First-principles data

crystal	symmetry	case	method	remark	result	observed
Nb2Zn3Al	P63/mmc	-	r2SCAN meta-GGA	-	formation energy -0.3 eV/atom	-
Sc₃Se₂Te₂	C2/m	spin-orbit: if heavy	the Boltzmann equation for a metal (r2SCAN, scaled by Ziman's formula, with PBEsol's spin-orbit correction)	-	phonon-limited resistivity at 77 K by Ziman's formula in r2SCAN, with any correction for spin-orbit coupling 11.33 μΩ cm	-
Ho₆O₁₂Sb	R3̄	-	r2SCAN meta-GGA	-	density 8.55 g/cm³; energy above competing phases 21 meV/atom; states at Fermi level 0.42 per eV per atom	-
Ag₂In₂S₅Zn	C222₁	-	r2SCAN+rVV10	-	theoretical band gap 1.1 eV	-
GaGd₃O₆	Cmc2₁	-	Boltzmann equation in the hybrid HSE06	without scattering by spins	ratio of the best direction's lattice thermal conductivity to the worst's at 300 K by the Boltzmann equation in HSE06 1.65; lattice thermal conductivity in HSE06 at 300 K in the worst direction 3.16 W/(m K); mean lattice thermal conductivity at 300 K by the Boltzmann equation in HSE06 4.14 W/(m K)	thermal conductivity 3.2 W/(m K) (polycrystal, 98% dense, 295 K, laser flash)
O₃PbRb₂	Cmc2₁	-	HSE06 hybrid DFT	-	theoretical least direct gap 2.75 eV	-
Fe₅O₁₆P₄	P1̄	-	r2SCAN+U	-	shear modulus 44 GPa; Young's modulus 111 GPa	-
Sn₃Te₄	R3̄m	-	Boltzmann equation in r2SCAN+rVV10	-	mean width of the phonons, as a share of their frequency, at 300 K by the Boltzmann equation in r2SCAN 1.94 %	-
dibarium nitride (Ba₂N)	R3̄m	-	DFT (PBEsol)	-	resistivity at 300 K of a square wire 8 nm wide 103.2 μΩ cm	-
Br₂Sr₂Te	R3̄m	-	r2SCAN+rVV10	-	lattice thermal conductivity in its best direction at 300 K by the Boltzmann equation in r2SCAN 3.10 W/(m K)	-
LiN₃Si₂	Cmc2₁	-	a fit to the RPA's screening (on r2SCAN's bands)	-	inverse range of the screening 1.43 Å⁻¹	-
La2NiSi	Amm2	-	r2SCAN+rVV10	-	formation energy -0.6 eV/atom	-
Rh₃Ru₅	Pmm2	-	r2SCAN meta-GGA	-	resistivity at 300 K of a square wire 8 nm wide in r2SCAN, with any correction for spin-orbit coupling 14.4 μΩ cm; Drude lifetime of the electrons at 300 K in r2SCAN, with any correction for spin-orbit coupling 9.3 fs; phonon-limited resistivity at 77 K by Ziman's formula in r2SCAN, with any correction for spin-orbit coupling 1.34 μΩ cm; plasma energy in r2SCAN, with any correction for spin-orbit coupling 6.71 eV; rise of the phonon-limited resistivity with temperature at 300 K 0.378 % per K; ratio of the highest to the lowest resistivity by direction in r2SCAN, with any correction for spin-orbit coupling 1.43	-
MnSb₂Sr	P4/nmm	-	r2SCAN+DMFT at 600 K with a fixed double counting, paramagnetic, with an assumed rate for phonons	with mostly assumed scattering, and sensitive to the k-mesh	Seebeck coefficient at 600 K by DMFT 12.6 μV/K	-
Mg₂O₃Sr	Immm	-	HSE06 hybrid DFT	-	theoretical least direct gap 4.99 eV; density 4.19 g/cm³	-
orthorhombic CaZrO3	Pnma	-	PBE0	-	volume 13 Å³/atom	volume 12.87 Å³/atom (diffraction)